First-principles data

According to HISS, a Zn4Ba3Ge2(110) slab [No. 12] (12.4 Å film) has a calculated E_g of 0.00 eV.
According to MACE-MPA-0 (machine-learned potential), a Ni2PtCo3Fe4(110) slab [No. 99] (8.0 Å film) has a surface energy of 2.13 J m-2.
According to r2SCAN+D3(BJ), a two-dimensional (2D) nanosheet of scandium oxybromide [No. 59] (3 layers) has an electron affinity (EA) of 3.86 eV.
At the PET-OMat-S+D3(BJ) (machine-learned potential) level, Pt3Hf2S7Se3 [No. 8] shows an incompressibility of 40 GPa.
According to r2SCAN+SOC, the Pd_Au defect (site 2 of 5) in InZnAu14 [No. 123] (1 in 28) has an average DOS within approximately ±0.4 eV of the Fermi level of 0.319 states/eV per atom.
According to HSE06 hybrid DFT, a Co5Ir(10-10) slab [No. 189] (7.5 Å film) has a calculated E_g of 0.00 eV.
At the r2SCAN meta-GGA level, the v_U^{×} defect in USbTe [No. 129] (24-atom cell) shows an average DOS within approximately ±0.4 eV of the Fermi level of 0.864 states/eV per atom, a DOS spin polarization near E_F of 72.57 % and a largest on-site spin moment of 2.460 μB.
According to DFT (PBEsol), the v_Nb^{×} defect in Rh7Nb [No. 225] (32-atom cell) has an average DOS within approximately ±0.4 eV of the Fermi level of 1.048 states/eV per atom.
At the r2SCAN+rVV10 level, a Ni3W4(010) slab [No. 8] (4.0 Å film) (remark: doubtful: the cell's symmetry or starting geometry may have kept it from a lower structure) shows an average DOS within approximately ±0.2 eV of the Fermi level of 1.198 states/eV per atom.
According to PET-OMat-S (machine-learned potential), a Sn5In(010) slab [No. 65] (14.4 Å film) has a surface energy of 0.27 J m-2.
At the DFT (PBEsol) level, an Al4CuNi5(110) slab [No. 123] (4.1 Å film) shows a work function Φ of 4.79 eV.
According to DFT-LDA, the (100) surface of Cs2MoOBr5 [I4mm] (3.7 Å film) has a VBM depth below vacuum of 5.23 eV.
At the TM level, the (110) surface of antifluorite Rb2O [Fm-3m] (19.0 Å film) shows a VBM depth below vacuum of 2.19 eV.
At the DFT-LDA level, a SnCoMn2(110) slab [No. 216] (4.2 Å film) shows a net spin moment of 2.04 μB/atom.
At the PET-OMat-S (machine-learned potential) level, Ag3PTe4 [Pmn21] shows an incompressibility of 37 GPa.
According to r2SCAN meta-GGA, Ni4ZrTiHfSi4 [No. 44] has a crystal density of 7.395 g/cm^3, a mean nearest-neighbor separation of 2.408 Å, a lattice constant a of 3.777 Å, a unit-cell parameter b of 6.365 Å, a cell parameter along the c axis of 12.42 Å and a mean nearest-neighbour (NN) distance of hafnium for a coordination number of 12 of 2.759 Å.
According to HSE06 hybrid DFT, MgPb4SeS4 [No. 87] has a calculated E_g of 1.64 eV.
At the RS-DDH level, the v_Cu^{×} defect in Cu2SrBaS2F2 [No. 99] (32-atom cell) shows a calculated occupied-unoccupied gap of 0.000 eV.
At the r2SCAN meta-GGA level, Sc5RbTe8 [No. 12] shows a lattice constant a of 21.53 Å, a unit-cell parameter b of 4.186 Å, a cell parameter along the c axis of 10.35 Å, a crystal density of 4.899 g/cm^3, a mean nearest-neighbor separation of 2.964 Å and a cell angle beta (conventional cell) of 104.5 deg. Experimentally, Sc5RbTe8 (C2/m) has a = 21.306, b = 4.139, c = 10.22 Å (on the paper's own axes).
According to HSE06 hybrid DFT, the C_N defect (site 1 of 7) in Nb4Ta3N7 [No. 38] (7.14% C) has an average DOS within approximately ±0.4 eV of the Fermi level of 0.161 states/eV per atom.
At the MACE-MPA-0 (machine-learned potential) level, the Ti_Si^{×} defect in titanium orthosilicate [No. 113] (48-atom cell, from the pure elements) shows a defect formation enthalpy ΔH_f of -1.18 eV.
At the r2SCAN+D3(BJ) level, Ge substituting for Sb in BaSb2B2O7 [R32] (1 in 8) shows a ΔE_sub of 0.59 eV.
According to r2SCAN meta-GGA, the v_Au^{×} defect (next to 6 Au, 4 Fr and 4 Rb) in Au3Rb2Fr [No. 123] (24-atom cell, from the pure elements) has a defect formation enthalpy ΔH_f of 0.40 eV.
According to r2SCAN+SOC, a RuMgAs(10-10) slab [No. 189] (17.3 Å film) has an average DOS within approximately ±0.2 eV of the Fermi level of 0.523 states/eV per atom.